1. CoIrFe4Ge2 (space group P-4m2, no. 115): HISS calculated bandgap 0.00 eV
2. AgSrTeI (space group P4/nmm, no. 129): LMBJ calculated minimum direct band gap 1.131 eV
3. fcc Kr (space group Fm-3m): rVV10 me* 0.43 m0; vs expt.: electron mass 0.5 m_e (solid, from Wannier series of methyl iodide impurity, impurity absorption spectra)
4. Sn3TaS8 (space group P-3m1, no. 164), (0001)-plane biaxial strain: -0.5%: r2SCAN+D3(BJ) out-of-plane strain ε⊥ for the (0001) orientation 0.285 %
5. Al2InAs3 (space group Imm2, no. 44), uniaxially strained by +2% along [001]: GFN1-xTB (tight binding) strain energy Es 0.990 meV/atom, uniaxial tensile stress (negative in compression) 0.730 GPa
6. CdTe (space group R3m, no. 160): PBE0-1/3 cell volume per atom 35.0 Å³/atom; vs expt.: CdTe (F-43m): volume 34.01 Å³/atom (diffraction)
7. LaPtAl (space group C2/m), on the lattice of LaNiAl: GGA-PBEsol Debye temperature from elastic constants 216.7 K
8. Co2ZrEr (space group P4/mmm, no. 123): GGA-PBEsol (remark: doubtful) ΔHf -0.24 eV/atom
9. Bi2LaO4I (space group P4/mmm, no. 123): r²SCAN C33 75.08 GPa, C44 22.65 GPa, Poisson's ratio (Voigt–Reuss–Hill average) 0.271, polycrystalline P-wave velocity 3.782 km s⁻¹, S-wave velocity of the polycrystalline material 2.118 km s⁻¹, Debye temperature from elastic constants 260.1 K
10. In2Ir (space group Fddd, no. 70), uniaxially strained by -2.25% along [100]: HSE density of states N(E) averaged over approximately EF ± 0.4 eV 0.390 states/eV per atom, strain energy Es 4.655 meV/atom, uniaxial tensile stress (negative in compression) -3.317 GPa
11. NiPdCo2Fe4 (space group P4mm, no. 99), under an applied pressure of 2 GPa: LDA density of states N(E) averaged over approximately EF ± 0.2 eV 1.000 states/eV per atom, DOS spin polarization near EF -67.20 %, largest local magnetic moment (spin contribution) 2.753 μB
12. SiC (space group P3m1), -1% biaxial strain in the (11-20) plane: HSE calculated minimum direct band gap 3.830 eV, hole eff. mass (directional harmonic avg.) 0.542 m0; vs expt.: unstrained SiC (3C, F-43m): smallest direct gap 5.8 eV (X5v-X1c critical point transition, assigned with band calculation, reflectivity); unstrained SiC (α, P63mc): hole mass 1 m_e (weighted average)